Calculated properties

* lithium nickel oxide LiNi3O4 (C2/m), (1 0 0) facet: r²SCAN+U (remark: with the H2O split) E_ads(H2O) on a metal or metalloid ion -2.00 eV, adsorption energy difference (H2O minus NH3) at a metal or metalloid cation site -0.65 eV
* Ruddlesden-Popper ZrBa2O4 (I4/mmm): DFT-PBEsol mean atomic volume 16.6 Å³/atom; vs experimental value: volume 17.16 Å³/atom (diffraction)
* cerium copper germanide CeCu2Ge2 (I4/mmm), (1 0 3) facet: RPBE DFT-RPBE adsorption energy E_ads of N -0.10 eV
* tin niobium oxide SnNbO4 (Cm), (0 1 0) facet, against: water: band alignment in G0W0 (on r²SCAN's bands) G₀W₀ band-edge margin for HER at pH 7 -0.36 eV, OER overpotential χ(O₂) supplied by the G₀W₀ valence band edge at pH 7 1.52 eV, limiting overpotential available for photocatalytic splitting of neutral water from G_0W_0 band edges -0.36 eV
* NiAg2GeO4 (P2/m): r²SCAN+U largest site-resolved magnetic moment 1.68 μB, J_s 0.00 T, E(lowest non-FM order) − E(FM) -6 meV per magnetic atom
* calcium iridium oxide CaIrO4 (P21): DFT-r2SCAN mean atomic volume 12.2 Å³/atom
* iron oxide Fe11O12 (P-1): r²SCAN+U shear modulus 68 GPa, Young's modulus of elasticity 180 GPa
* Ga3AlN4 (Pm): DFT-r2SCAN computed band gap E_g 2.89 eV; vs experimental value: Al0.25Ga0.75N (alloy, amorphous): optical gap 4.1 eV (film, from transmission cutoff near 300 nm, UV-visible transmission)
* PrEuPd4 (F-43m): DFT-r2SCAN (remark: 4f moments left out) net spin moment 1.19 μB/atom
* scandium rhodium tungsten oxide Sc11RhW12O48 (P2/m): r²SCAN+U theoretical density 7.08 g/cm3, signed distance to the hull of all other phases (positive above) 22 meV per atom
* tetragonal Ruddlesden-Popper Hf2Sr3O7: DFT-HSE06 n-type Fermi surface complexity factor N_v*K* from HSE06 2.2, HSE06 electron effective mass along the lightest direction 0.36 m_e, HSE06 electron effective mass along the heaviest direction 13.38 m_e, minimum vertical separation between the two lowest conduction bands near the CBM (HSE06) 0.22 eV, assured HSE06 conduction-band complexity factor 2.2, assured electron density-of-states effective mass (HSE06) 0.90 m_e
* Ni8Co3Sn(PO4)8 (P1): r²SCAN+U (remark: the magnetic order is undecided) largest site-resolved magnetic moment 2.63 μB, J_s 0.10 T, E(lowest non-FM order) − E(FM) -4 meV per magnetic atom
* cobalt aluminum silicide Co3AlSi5 (Imm2): DFT-r2SCAN root-mean-square Fermi speed ⟨v_F²⟩^(1/2) 6.17 10⁵ m/s, ω_p,a 6.47 eV, b-axis plasma frequency 6.09 eV, plasma frequency ω_p along c 5.02 eV
* rubidium bismuth oxide RbBiO2 (C2/c): r²SCAN+rVV10 formation enthalpy -1.51 eV/atom
* TcCoAs2O6 (C2/c): r²SCAN+U theoretical density 5.05 g/cm3, signed distance to the hull of all other phases (positive above) 80 meV per atom
* lanthanum tantalum germanide LaTa2Ge2 (I4/mmm), face: (1 1 2): r²SCAN+rVV10 surface energy of the most stable (112) termination 1.41 J m-2
* niobium silicide Nb2Si (I4/mcm), (1 1 2) facet: DFT-r2SCAN E_surf 2.44 J m-2
* intermetallic CaNi5 (P6/mmm), (11-21) facet, spin-paired calculation: DFT-r2SCAN E_surf 1.90 J m-2
* khatyrkite (copper dialuminide): DFT-PBEsol shear modulus 44 GPa, Young's modulus of elasticity 116 GPa; vs experimental value: shear modulus 41.4 GPa (4.2 K, ultrasonic pulse-echo), Young's modulus 103 GPa
* In2GeTe (I-42d): r²SCAN+rVV10 theoretical density 5.54 g/cm3, signed distance to the hull of all other phases (positive above) 6 meV per atom, cohesion energy 3.18 eV/atom
* mercury zinc tin arsenide HgZnSn2As4 (I-4): DFT-HSE06 computed band gap E_g 0.09 eV
* CrVMoO7 (P-1), ion: Cu, by: interstitial, directions: 1: a search for hops corrected in HSE06 (with a learned potential, which alone relaxed some or all structures) HSE06 migration barrier of interstitial Cu along the lowest-energy path 1.421 eV
* zirconium cobalt boride ZrCo2B2 (I4/mmm), (1 1 2) facet, spin-paired calculation: DFT-r2SCAN work function 4.56 eV
* Zn2Cd3TeSe4 (C2): DFT-r2SCAN net spin moment 0.00 μB/atom
* gadolinium tungsten oxide Gd6WO12 (R-3): r²SCAN+rVV10 net spin moment 0.00 μB/atom
* intermetallic W2Mo (Fmmm): DFT-r2SCAN bulk modulus B_0 305 GPa
* K2PuO4 (I4/mmm): DFT-r2SCAN net spin moment 0.00 μB/atom
* yttrium aluminum carbide YAlC (Cmcm): rev-vdW-DF2 formation enthalpy -0.50 eV/atom
* palladium(II) selenite (PdSeO3) (C2/m), H interstitial: the study of a defect in HSE06 (with r²SCAN+rVV10's lattice and size correction) HSE06 depth of the defect's deepest level from the nearer band edge 0.68 eV, E_C − E_D of interstitial hydrogen (HSE06) 0.68 eV, formation energy of interstitial H⁺ at the valence band maximum (HSE06, relative to H2 gas) -0.53 eV
* HgAg2GeTe2S2 (C2), B at the Ge position: a hydrogen-like model (on r²SCAN+rVV10's band mass) (remark: a hydrogen-like estimate) acceptor ionisation energy (E_A − E_V) 0.04 eV, depth ΔE of the deepest defect level from the closer of E_c and E_v 0.04 eV
* zirconium titanium nitride ZrTi4N6 (C2/m): DFT-PBEsol theoretical density 5.32 g/cm3, signed distance to the hull of all other phases (positive above) 83 meV per atom, density of states at the Fermi level 0.30 per eV per atom
* intermetallic Fe5Al8 (I-43m): DFT-r2SCAN average energy of a set of vacancies 0.21 eV